DFT results

1. Al4BaSe7 (Pc): GGA-PBEsol volume 26 Å³/atom; vs observed: volume 25.32 Å³/atom (93 K, diffraction)